Simulation summary

We ran r2SCAN meta-GGA on Sn substituting for Tl (site 2 of 3) in Th3Tl5 (Cmcm) (1 in 20) and found that its lattice parameter along the a axis is 10.38 Å, its cell parameter along the b axis is 8.383 Å, its c lattice constant is 10.46 Å, its mean dopant-site bond length (CN = 10) is 3.305 Å and its relative variation of the volume per atom is -0.140 %.
When a (100) slab of ordered SrZr0.5Ti0.5O3 (No. 87) (8.4-Å-thick slab) is calculated with DFT (PBE), the CBM depth below vacuum is 3.02 eV.
When a two-dimensional structure of BaBi2O4 is calculated with DFT (PBE), the calculated band-gap energy is 2.97 eV.
We ran r2SCAN meta-GGA on a (110) slab of FeNiP4 (No. 10) (10.0-Å-thick slab) (remark: doubtful: it includes the strain energy of another functional's geometry) and found that its E_surf is 1.06 J m⁻².
We ran rev-vdW-DF2 on BiCrS2Br2 (No. 25) and found that its lattice parameter along the a axis is 3.752 Å, its cell parameter along the b axis is 5.173 Å, its c lattice constant is 8.257 Å, its ρ_calc is 5.024 g/cm³, its average nearest-neighbor distance is 2.595 Å and its mean interlayer spacing ⟨d⟩ is 8.258 Å.
When Zr3TiRe8 (P3m1) is calculated with DFT (PBEsol), the DOS near E_F (about ±0.4 eV) is 0.984 states/eV per atom, the VRH shear modulus G is 72.59 GPa, the aggregate Young's modulus Y (VRH) is 200.0 GPa, the ω_max(Γ) of the simulation cell is 256.1 cm^-1, the ΔH_mix relative to ZrRe2 (P63/mmc) and TiRe2 (P63/mmc) is 3.274 meV per atom and the ν_VRH is 0.377.
When ordered TaMoS2.5Se1.5 (No. 6) is calculated with HSE06 hybrid DFT, the calculated band-gap energy is 0.00 eV.
When a (0001) slab of trigonal Te (6.0-Å-thick slab) is calculated with HSE06 hybrid DFT, the calculated min. direct gap is 1.243 eV. In the lab, bulk Te (P3221) shows a band gap of 0.33 eV.
We ran DFT (PBE) on neutral sulfur on the silicon site in tetragonal SiS2 (No. 122) (Si-rich environment, 24 atoms per supercell) and found that its formation enthalpy is 5.18 eV.
We ran DFT (PBE) on a two-dimensional structure of NbWSe4 and found that its work function φ is 5.35 eV.
When ordered HfSTe0.25Se0.75 (No. 1) is calculated with r2SCAN+D3(BJ), the ρ_calc is 6.765 g/cm³, the average nearest-neighbor distance is 2.585 Å, the lattice parameter along the a axis is 7.163 Å, the cell parameter along the b axis is 7.333 Å, the c lattice constant is 7.406 Å and the Se–neighbour distance averaged over the 3 closest atoms is 2.673 Å.
When ordered Sn0.5Si0.5O2 (No. 3) is calculated with DFT (PBE) (remark: doubtful), the harmonic average of the effective mass of holes over crystal directions is 5.936 m_0.
When ordered GaTe0.5S0.5 (No. 160) is calculated with PET-OMat-S+D3(BJ) (machine-learned potential) (remark: without LO-TO splitting), the highest optical phonon frequency at Γ is 303 cm^-1.
When the (11-20) surface of Hg2SeTe (P3m1) (4.4 Å film) is calculated with PET-OMAD-S (machine-learned potential), the E_surf is 0.12 J m⁻².
When a neutral Zn-on-Te antisite in ZnCd2Se2Te (P3m1) (24-atom cell, from the pure elements) is calculated with DFT (PBE) (remark: doubtful), the formation enthalpy is 3.01 eV.
When a (100) slab of IrCoSi2 (No. 4) (13.7-Å-thick slab) is calculated with DFT (PBEsol), the work function φ is 4.86 eV.
We ran SCAN on a (11-20) slab of GeSi2 (No. 164) (7.8 Å film with H-terminated surfaces) and found that its CBM depth below vacuum is 3.41 eV.
When a (010) slab of PtPdGe2 (No. 26) (6.2-Å-thick slab) is calculated with DFT (PBEsol), the average nearest-neighbor distance is 2.447 Å, the extent of the slab's atomic coordinates along the surface normal is 4.721 Å and the shortest interatomic distance is 2.408 Å.
We ran PW91 on ZnAl2Se2Te2 (No. 5) and found that its calculated maximum gap around the Fermi energy is 1.458 eV and its calculated energy gap between occupied and unoccupied states is 1.458 eV.
We ran DFT (PBEsol) on the (010) surface of Ti2SiGe (P-6m2) (7.0 Å film) and found that its work function φ is 3.47 eV.
When Sc6CdIn (No. 187) is calculated with AM05 (remark: doubtful), the DOS near E_F (about ±0.4 eV) is 1.340 states/eV per atom.
We ran DFT-LDA on SmPd2Ga2 (I4/mmm) and found that its total magnetic moment per atom is 1.19 μB per atom.
When FeTeS (No. 31) is calculated with PET-OMat-S (machine-learned potential), the minimum optical phonon frequency ω_min at the Γ point (imaginary modes negative) is 110.3 cm^-1.
When a sheet of Bi2Te3 (R-3m) (2 layers) is calculated with PBE+D3(BJ), the energy of cleavage is 0.46 J m⁻².